| Crystal | Space group | experiment | Method | Remark | Result |
|---|---|---|---|---|---|
| Ga₃Sn | Cmcm | - | r2SCAN | - | mean Bader basin volume (Ga) 19.2 Å³; mean Bader basin volume (Sn) 24.6 Å³ |
| Tl3PaU2Te6 | C2/m | - | r2SCAN+rVV10 | - | states at the Fermi level per eV per atom of its element (Te 5s) 0.002; states at the Fermi level per eV per atom of its element (Te 5p) 0.040 |
| TiMnPd₁₄ | P4/mmm | - | r2SCAN | - | magnetic moment 0.4 μB per atom |
| Sr₂ScAlO₅ | Ima2 | - | r2SCAN | - | elastic constant (C11) 188 GPa; elastic constant (C12) 70.4 GPa; elastic constant (C13) 58.5 GPa; elastic constant (C22) 238 GPa; elastic constant (C23) 85.8 GPa; elastic constant (C33) 248 GPa |
| Cs₃PmAc₂Te₆ | C2/m | - | r2SCAN+rVV10 | 4f levels left out | energy above hull 5 meV/atom; density 5.56 g/cm³; formation energy with spin-orbit coupling -1.723 eV/atom |
| Rb₃CaNp₂S₆ | C2/m | - | HSE06 | - | theoretical least direct gap 0.64 eV |
| Pd3Bi4 | C2/m | - | r2SCAN | - | nearest neighbours (Pd–Bi) 2.81 Å |
| Ba2FeSe3 | Pnma | - | HSE06 | - | theoretical least direct gap 2.46 eV |
| AlNb₂Te₄ | P2₁/c | - | r2SCAN+rVV10 | - | theoretical band gap with spin-orbit coupling 0.00 eV |
| iron arsenic sulfide | Pmn2₁ | FeAsS (P-1): volume = 14.54 Å³/atom (diffraction) | r2SCAN | - | volume 15 Å³ per atom |
| SrLaFeVO₆ | P1 | - | HSE06 | - | theoretical least direct gap 2.41 eV |
| W₂MoSe₆ | P-6m2 | - | r2SCAN+rVV10 shifted to the HSE06 gap | - | refractive index at long wavelengths 3.44; electronic permittivity 11.8; refractive index at 589 nm 4.19; birefringence at long wavelengths 0.716; birefringence at 589 nm 1.422; onset of direct absorption at 1 per μm 1.91 eV |
| HgZnTe2 | Pna21 | - | r2SCAN+rVV10 | - | energy above hull 8 meV/atom; cohesive energy 2.20 eV/atom; density 6.94 g/cm³; formation energy with spin-orbit coupling -0.343 eV/atom |
| Ti₂VTe₄ | Cm | - | r2SCAN with spin–orbit coupling | - | magnetic anisotropy constant 0.14 MJ/m³; magnetic anisotropy energy 0.080 meV per magnetic atom |
| LaRh₃C | Pm-3m | - | r2SCAN | - | mean Bader basin volume (La) 17.9 Å³; mean Bader basin volume (Rh) 16.6 Å³; mean Bader basin volume (C) 8.3 Å³ |
| Sc6MoBi2 | P-62m | - | r2SCAN | - | magnetic moment 0.0 μB per atom |